Computed values

Within AM05, CrAu₈ (I4/mmm) is found to have a magnetic moment of 0.48 μB/atom.

alpha-zinc pyrovanadate (C2/c) was studied in r2SCAN0, where its volume equals 13.0 Å³/atom. In the lab, Zn2V2O7 (C2/m) shows a volume of 12.71 Å³/atom (diffraction).

K₂SnHfTe₄ (P2/m) was studied in DFT-r2SCAN, where its density equals 5.327 g/cm³, its mean distance to the nearest neighbour equals 3.096 Å, its lattice constant a equals 7.827 Å, its lattice constant b equals 4.374 Å, its lattice constant c equals 8.411 Å and its β of the conventional cell equals 106.5 °.

Ag₄O₃ (I4₁/amd) was studied in DFT-PBEsol (remark: without LO-TO splitting), where its highest zone-center phonon equals 537 cm-1.

MnZrF₆ (manganese hexafluorozirconate) (R-3) (fixed MnVF₆ cell) was studied in HSE06+BSE, where its binding energy of the lowest direct exciton equals 1.656 eV, its energy of the lowest bright exciton equals 3.898 eV and its refractive index at 589 nm with excitons equals 1.600.

Within DFT-r2SCAN, Cs₂La₂SSe₃ (P3m1) (-0.75% (0001) biaxial strain) is found to have a lowest optical phonon at the zone centre (negative if imaginary) of 31.75 cm⁻¹, a mean electronic relative permittivity of 4.730, a long-wavelength refractive index (mean over directions) of 2.175 and a birefringence (extraordinary less ordinary index) of -0.175.

Within HSE12s, hcp Ag (P63/mmc) (+2.25% shear strain between [0001] and [11-20]) is found to have a lowest optical phonon at the zone centre (negative if imaginary) of 67.40 cm⁻¹.

Within DFT-r2SCAN, ScAlN₂ (R3m) (-3% (11-20) biaxial strain) is found to have an energy relative to the unstrained cell of 23.86 meV/atom and a mean in-plane stress, positive in tension of -9.861 GPa.